DFT results

When HgTe (F-43m) (+1.2% biaxial strain in the (001) plane) is calculated with PET-MAD-S 1.6+D3(BJ) (machine-learned potential), the energy relative to the unstrained structure is 0.636 meV per atom and the half-trace of the in-plane stress tensor (compression negative) is 0.272 GPa.
When Ni2B (P-62m) is calculated with N12, the average volume per atom is 8.7 Å³/atom. In the lab, Ni2B (I4/mcm) shows a volume of 8.82 Å³/atom (diffraction).